{"formula": "Ga7N5P2", "sg": "I-4m2", "case": "+2% uniaxial strain along [001], other dimensions held", "xc": "r²SCAN", "density of states within about 0.4 eV of the Fermi level [states/eV per atom]": 0.065, "energy relative to the unstrained cell [meV/atom]": 3.327, "uniaxial stress, positive in tension [GPa]": 4.079}
{"formula": "tetragonal TaCrW", "sg": "P-4m2", "xc": "PBEsol", "density of states within about 0.4 eV of the Fermi level [states/eV per atom]": 0.950}
{"formula": "cubic ZnAs2 (zinc diarsenide)", "sg": "Pa-3", "xc": "r²SCAN", "density of states within about 0.4 eV of the Fermi level [states/eV per atom]": 0.507}
{"formula": "cubic LiMnAu2", "sg": "Fm-3m", "case": "spins up-up-down-down", "xc": "BEEF-vdW", "density of states within about 0.4 eV of the Fermi level [states/eV per atom]": 0.492, "largest spin moment on one atom [μB]": 4.057}
{"formula": "Cu3AsTe4", "sg": "Pmn21", "case": "+0.75% biaxial strain in the (001) plane", "xc": "HSE06", "density of states within about 0.4 eV of the Fermi level [states/eV per atom]": 0.222}
{"formula": "Ag3AsO4", "sg": "P-43n", "xc": "r²SCAN", "density of states within about 0.4 eV of the Fermi level [states/eV per atom]": 0.249}
{"formula": "TiCoNi4Al8", "sg": "P2/m", "xc": "PBEsol", "density of states within about 0.4 eV of the Fermi level [states/eV per atom]": 0.507, "spin polarisation near the Fermi level [%]": 4.58, "largest spin moment on one atom [μB]": 0.375}
{"formula": "tetragonal NiPdAuZn3", "sg": "I4/mmm", "case": "-0.75% biaxial strain in the (110) plane", "xc": "r²SCAN", "density of states within about 0.4 eV of the Fermi level [states/eV per atom]": 0.314, "energy relative to the unstrained cell [meV/atom]": 0.650, "mean in-plane stress, positive in tension [GPa]": -1.129}
{"formula": "hexagonal Lu2AsTe", "sg": "P-6m2", "xc": "r²SCAN+SOC", "density of states within about 0.4 eV of the Fermi level [states/eV per atom]": 0.384}
{"formula": "tetragonal CrPd8", "sg": "I4/mmm", "case": "spins alternating (001) planes", "xc": "PBEsol", "density of states within about 0.4 eV of the Fermi level [states/eV per atom]": 1.337, "largest spin moment on one atom [μB]": 2.557}
{"formula": "orthorhombic WRu6Si5", "sg": "Cmmm", "xc": "HSEsol", "density of states within about 0.4 eV of the Fermi level [states/eV per atom]": 0.450}
{"formula": "monoclinic Hf5Zr3N8", "sg": "P2/m", "xc": "r²SCAN", "density of states within about 0.4 eV of the Fermi level [states/eV per atom]": 0.281}
{"formula": "trigonal W5VN6", "sg": "P3m1", "xc": "TASK", "density of states within about 0.4 eV of the Fermi level [states/eV per atom]": 0.647}
{"formula": "TiNiSi-type MnCoGe", "case": "+1.12% shear strain between [100] and [001]", "observed": "unstrained MnCoGe (Pnma): ordered moment 3.54 μB (for Mn, 1.2 K, neutron powder diffraction)", "xc": "SOGGA", "density of states within about 0.4 eV of the Fermi level [states/eV per atom]": 0.629, "spin polarisation near the Fermi level [%]": -30.21, "largest spin moment on one atom [μB]": 3.029}
{"formula": "monoclinic Cu2GeS3 (copper germanium sulfide)", "sg": "Cm", "case": "Imm2 order", "xc": "AM05", "density of states within about 0.4 eV of the Fermi level [states/eV per atom]": 0.141}
{"formula": "tetragonal AuBF5", "sg": "P4/n", "xc": "r²SCAN+D3(BJ)", "remark": "doubtful: differences from other cells or methods may come from unequal k-meshes, smearings or other settings", "density of states within about 0.4 eV of the Fermi level [states/eV per atom]": 0.129}
{"formula": "rhombohedral Zr2Ti2Ru3N7", "sg": "R3m", "case": "-1.5% biaxial strain in the (0001) plane, other dimensions held", "xc": "PBEsol", "density of states within about 0.4 eV of the Fermi level [states/eV per atom]": 0.386, "energy relative to the unstrained cell [meV/atom]": 10.83, "mean in-plane stress, positive in tension [GPa]": -11.66}
{"formula": "orthorhombic Fe6GaAl5", "sg": "Cmmm", "case": "spins ferromagnetic", "xc": "BEEF-vdW", "density of states within about 0.4 eV of the Fermi level [states/eV per atom]": 1.145, "spin polarisation near the Fermi level [%]": -62.88, "largest spin moment on one atom [μB]": 1.118}
{"formula": "Sn6Cd2TeSe7", "sg": "I4/mmm", "xc": "TASK", "density of states within about 0.4 eV of the Fermi level [states/eV per atom]": 0.098}
{"formula": "NiGe2P3", "sg": "Cm", "case": "on the lattice of NiSi2P3", "xc": "SCAN", "density of states within about 0.4 eV of the Fermi level [states/eV per atom]": 0.237}
{"formula": "orthorhombic Ti7W5", "sg": "Cmmm", "case": "-1.5% biaxial strain in the (001) plane", "xc": "PBEsol", "density of states within about 0.4 eV of the Fermi level [states/eV per atom]": 1.369, "energy relative to the unstrained cell [meV/atom]": 6.901, "mean in-plane stress, positive in tension [GPa]": -4.231}
{"formula": "rhombohedral Ti2WCo6Ni3", "sg": "R3m", "xc": "r²SCAN", "density of states within about 0.4 eV of the Fermi level [states/eV per atom]": 0.839, "shear modulus (Hill average) [GPa]": 126.6, "Young's modulus (Hill average) [GPa]": 325.1, "elastic constant C11 [GPa]": 430.9, "elastic constant C12 [GPa]": 172.4, "elastic constant C13 [GPa]": 144.2}
{"formula": "tetragonal Al7N5P2", "sg": "I-4m2", "xc": "PBEsol", "density of states within about 0.4 eV of the Fermi level [states/eV per atom]": 0.098}
{"formula": "rhombohedral LuPo (lutetium polonide)", "sg": "R-3m", "xc": "TM", "density of states within about 0.4 eV of the Fermi level [states/eV per atom]": 0.591}
{"formula": "Ga3B5N5As3", "sg": "P3m1", "xc": "rev-vdW-DF2", "density of states within about 0.4 eV of the Fermi level [states/eV per atom]": 0.304}
{"formula": "trigonal Hf4ZrS8Te2", "sg": "P3m1", "xc": "r²SCAN+rVV10", "density of states within about 0.4 eV of the Fermi level [states/eV per atom]": 0.220, "shear modulus (Hill average) [GPa]": 23.38, "Young's modulus (Hill average) [GPa]": 57.20, "elastic constant C11 [GPa]": 123.2, "elastic constant C12 [GPa]": 23.22, "elastic constant C13 [GPa]": 9.51}
{"formula": "orthorhombic CoNi5Si6", "sg": "Pmm2", "xc": "WC", "density of states within about 0.4 eV of the Fermi level [states/eV per atom]": 0.284}
{"formula": "trigonal InB5P3Sb3", "sg": "P3m1", "xc": "PBEsol", "density of states within about 0.4 eV of the Fermi level [states/eV per atom]": 0.157}
{"formula": "ZrSi3", "sg": "Pm-3m", "xc": "PBEsol+SOC", "density of states within about 0.4 eV of the Fermi level [states/eV per atom]": 0.501}
{"formula": "HfZrTi6Mn4", "sg": "I4/mmm", "case": "at 20 GPa", "xc": "r²SCAN", "remark": "doubtful: the average over energy may be far from the value at the Fermi level itself, and can even change the other way", "density of states within about 0.4 eV of the Fermi level [states/eV per atom]": 1.011}
{"formula": "orthorhombic RuCo3Si8", "sg": "Cmmm", "xc": "LDA (VWN)", "density of states within about 0.4 eV of the Fermi level [states/eV per atom]": 0.413}
{"formula": "trigonal Ni5Co2SiGe3", "sg": "P3m1", "case": "+5.4% shear strain between [1-100] and [11-20]", "xc": "PBEsol", "density of states within about 0.4 eV of the Fermi level [states/eV per atom]": 0.664, "energy relative to the unstrained cell [meV/atom]": 6.720, "shear stress [GPa]": 3.440}